Computed values

- Ge5 Na1 (space group P-421m), +2% uniaxial strain along [110]: r²SCAN+rVV10 computed VBM–CBM gap 0.00 eV
- beta-lithium phosphate: HSEsol computed VBM–CBM gap 7.86 eV [measured: Li3PO4 (Pnma): optical gap = 8.37 eV (single crystal, 78 K, optical absorption edge at K = 100 cm-1)]
- InAlO3 (space group Cm): PBE0@PBE computed VBM–CBM gap 4.35 eV
- Al1 B2 N2 P1 (space group P-6m2), at 2 GPa: LDA computed VBM–CBM gap 0.00 eV
- WMoS3Se (space group Cm), -0.75% biaxial strain in the (100) plane: GFN1-xTB (tight binding) (remark: doubtful: it relaxed to a cell whose proportions differ from the given one's by over 8%) computed VBM–CBM gap 1.42 eV
- Ge1 S4 Sb1 Sc1 (space group I-4m2): PBEsol computed VBM–CBM gap 0.00 eV
- Mo1 Nb3 S5 Se3 (space group Cm): PBE computed VBM–CBM gap 0.00 eV
- ordered Ga0.2Al0.8P (space group Imm2): WC computed VBM–CBM gap 1.46 eV
- ordered Ga1.5Al0.5O3 (space group Cm), -1.6% biaxial strain in the (100) plane: HSE06@PBE computed VBM–CBM gap 4.34 eV [measured: Ga1.5Al0.5O3 (alloy, monoclinic beta, C2/m): band gap = 5.15 eV (film, XPS energy loss onset)]
- SrFI (space group P4/nmm): PBEsol computed VBM–CBM gap 4.31 eV
- Ga3P2As (space group P3m1): LDA+SOC computed VBM–CBM gap 1.03 eV
- MoSSe (space group P-6m2), -0.5% uniaxial strain along [0001]: GW (G0W0@PBE) computed VBM–CBM gap 1.05 eV [measured: MoSSe (P3m1): optical gap = 1.68 eV (film, 1 layer, photoluminescence)]
- Al1 Ir2 Mg1 (space group Fm-3m), on the lattice of MgIr2Si: MS2 computed VBM–CBM gap 0.00 eV
- Cd1 K4 P2 (space group R-3m), +2% uniaxial strain along [0001]: LDA computed VBM–CBM gap 0.82 eV
- ordered GeS0.25Se0.75 (space group Pm), -1% uniaxial strain along [010]: r²SCAN+rVV10 computed VBM–CBM gap 0.95 eV [measured: GeS0.25Se0.75 (alloy, Pnma): band gap = 1.27 eV (nanostructure, diffuse reflectance)]
- Ag1 F6 Na5 (space group P2/m), +2.4% uniaxial strain along [100]: PBE0 computed VBM–CBM gap 5.24 eV